First-principles data

We ran DFT (PBEsol) on Ga2NP [P3m1, #156] (pressurized to 2.5 GPa) and found that its DOS near EF (about ±0.2 eV) is 0.081 states/eV per atom.
We ran HSEsol on ScPb2NbO6 [Amm2, #38] and found that its computed minimum direct band gap is 3.812 eV. Experimentally, ScPb2NbO6 (alloy, Pm-3m) has a band gap of 3.2 eV (optical absorption edge).
When MgGeO2 [P4mm, #99] is calculated with r2SCAN meta-GGA (remark: doubtful), the hole eff. mass (directional harmonic avg.) is 1.606 mₑ.
When Hg2SnS3 [P-3m1] (on the lattice of Cd2SnS3) is calculated with DFT (PBEsol) (remark: without LO-TO splitting), the top zone-centre optical mode is 209 cm⁻¹.
When Hf4PtZn [C2/m, #12] is calculated with SCAN (remark: doubtful: it includes the strain energy of another functional's geometry), the enthalpy of formation is -0.57 eV atom⁻¹.
When InGa3Se2S2 [P3m1, #156] (+2% [11-20] uniaxial strain, lateral dimensions fixed) is calculated with HSE06@PBE, the computed minimum direct band gap is 1.378 eV.
We ran DFT (PBE) on lonsdaleite-type Sn and found that its minimum optical phonon frequency ω_min at the Γ point (imaginary modes negative) is 29.84 cm⁻¹.
We ran MACE-MPA-0 (machine-learned potential) on AlGa3O6 [Cm, #8] and found that its volume per atom is 10.7 Å³ per atom.
We ran r2SCAN meta-GGA on Sn3SiO8 [Pmmm] (remark: doubtful: it includes the strain energy of another functional's geometry) and found that its enthalpy of formation is -1.96 eV atom⁻¹.
When w-BN [P63mc] (+3% biaxial strain in the (0001) plane, other dimensions held) is calculated with DFT (PBEsol), the minimum optical phonon frequency ω_min at the Γ point (imaginary modes negative) is 464.4 cm⁻¹ and the ⟨ε∞⟩ is 4.632. In experiments on unstrained BN (zincblende, F-43m), the electronic permittivity is 4.5.
We ran DFT (PBEsol) on alpha-Si3N4 (-2% strain applied along the [1-100] axis) and found that its volume per atom is 10.4 Å³ per atom. In experiments on unstrained Si3N4 (P31c), the volume is 10.49 Å³/atom (diffraction).
When HfSn3S2Se6 [P3m1, #156] (+1.6% equibiaxial strain in (0001), other strain components zero) is calculated with PBE+D3(BJ), the strain-induced change in total energy is 5.380 meV atom⁻¹ and the half-trace of the in-plane stress tensor (compression negative) is 2.137 GPa.
We ran DFT (PBE) on ScCo2 [Fd-3m, #227] (remark: doubtful) and found that its volume per atom is 13.6 Å³ per atom. As measured, it has a volume of 13.63 Å³/atom (diffraction).
We ran DFT (PBE) on ReMoO6 [Cmmm, #65] (biaxial ε∥ = -1.5%, (100) plane) and found that its lattice parameter a is 7.431 angstrom, its lattice parameter b is 12.63 angstrom, its lattice constant c is 7.476 angstrom, its volumetric mass density is 5.370 g/cm3, its average nearest-neighbor distance is 1.872 angstrom and its shortest Mo–X distance (X in the first shell) is 1.877 angstrom.
When AlBAs2 [Amm2, #38] is calculated with rev-vdW-DF2, the volume per atom is 21.7 Å³ per atom.
When HfGeSiN4 [Cm, #8] is calculated with HSE06@PBE, the computed VBM–CBM gap is 2.62 eV.